Computed values

ordered AlP₀.₂₅As₀.₇₅ (space group #25), -2.4% (001) biaxial strain, out-of-plane dimension fixed / DFT-r2SCAN / orientationally averaged effective hole mass (harmonic average): 0.303 m0 / E_strain: 15.40 meV per atom / average in-plane stress (tensile positive): -4.822 GPa
TiW (space group Pm-3m), +1.2% uniaxial strain along [111] / EAM (force field) / E_strain: 2.291 meV per atom / axial stress under uniaxial loading (tensile positive): 3.645 GPa
Sr₂Ag₂AsPb (space group #187) / PET-MAD-S 1.6 (machine-learned potential) / C44: 24.55 GPa / Poisson's ratio from the Hill-averaged bulk and shear moduli: 0.277 / longitudinal wave speed c_L in a polycrystal: 3.347 km s⁻¹ / aggregate shear-wave velocity V_S: 1.859 km s⁻¹ / Debye temperature (elastic): 203.9 K
La₂MnFeO₆ (space group #148), uniaxially strained by +2% along [0001] / PET-OMat-S (machine-learned potential) (remark: not the ground state) / E_strain: 2.959 meV per atom / axial stress under uniaxial loading (tensile positive): 3.813 GPa
Fe₂PtPd₃Ni₂ (space group #25), (001)-plane biaxial strain: +0.8% / EAM (force field) / E_strain: 0.697 meV per atom / average in-plane stress (tensile positive): 1.050 GPa
P (space group Cmce) / PBE+D3 / density of states within about 0.4 eV of the Fermi energy: 0.044 states/eV per atom
ScPbPCl₂ (space group #187) / DFT (LDA) / calculated E_g (direct): 0.950 eV
ZrVCSi (space group #160) / PET-OMat-S (machine-learned potential) / G_VRH: 47.79 GPa / Young's modulus E in the Hill approximation: 129.8 GPa / C11: 230.2 GPa / C12: 102.6 GPa / C13: 112.7 GPa / C33: 256.1 GPa
ZB gallium monoarsenide / GFN1-xTB (tight binding) (remark: without LO-TO splitting) / highest optical phonon frequency at Γ: 213 1/cm; vs experiment: highest zone-centre phonon = 267.5 cm⁻¹ (zone-centre TO phonon)
HfZrSe2Te2 (space group P2/m), -1.2% uniaxial strain along [001] / DFT (LDA) / density of states within about 0.2 eV of the Fermi energy: 0.161 states/eV per atom
K2BiNbO6 (space group Fm-3m) / HSE06@PBE / calculated E_g (direct): 1.808 eV
wurtzite zinc telluride (space group #186), (0001)-plane biaxial strain: -1.5% / PBE+D3(BJ) / E_strain: 5.261 meV per atom / average in-plane stress (tensile positive): -1.648 GPa
La3NiPbO8 (space group Cmcm) / PBE+U / volume: 15.6 A^3/atom
RbMgF₃ (rubidium magnesium trifluoride) (space group #221), in the CsMgF₃ lattice / DFT (LDA) / static dielectric constant ε_0: 7.2
HfVSe₂Te₂, isolated sheet, uniaxial Δa/a_0 = -1%, with a the shortest lattice vector / PET-OMat-S (machine-learned potential) / E_strain: 0.545 meV per atom / σ_2D (uniaxial, tensile positive): -0.449 N/m
Zr₃CN₂ (space group #12) / LAK (remark: doubtful: it includes the strain energy of another functional's geometry) / E_f: -1.59 eV atom⁻¹
AgF₂ (argentic fluoride) (space group #136) / PBE+D3(BJ) / volume: 15.0 A^3/atom; vs experiment: AgF2 (Pbca): volume = 13.59 Å³/atom (diffraction)
ordered In₀.₅Al₀.₅P₀.₅Sb₀.₅ (space group #160), (0001)-plane biaxial strain: -1% / DFT (LDA) / a-axis length: 4.145 Å / cell length c: 21.05 Å / density: 4.685 g/cm³ / average distance from each atom to its closest neighbor: 2.527 Å / shortest bond length from Al to its first coordination sphere: 2.474 Å / distance from aluminum to the furthest atom in its first coordination sphere: 2.636 Å
Au₂AgSn₂ (space group #141) / PBEsol+D3 / density of states within about 0.2 eV of the Fermi energy: 0.346 states/eV per atom
B2 NdCd, (110)-plane biaxial strain: +1% / LAK / total magnetic moment per atom: 1.99 μ_B/atom
TaCr5N6 (space group P-6m2), +1.5% biaxial strain in the (0001) plane / DFT-PBE / density of states within about 0.4 eV of the Fermi energy: 0.725 states/eV per atom / E_strain: 8.271 meV per atom / average in-plane stress (tensile positive): 9.997 GPa
Al₂BiAs (space group #115) / SCAN / volume: 27.0 A^3/atom
AgPO3 (space group R3m) / rev-vdW-DF2 / a-axis length: 5.510 Å / density: 4.538 g/cm³ / average distance from each atom to its closest neighbor: 1.693 Å
ordered Hg₀.₅Zn₀.₅Se₀.₅Te₀.₅ (space group #160) / DFT-PBE / bulk modulus K: 43 GPa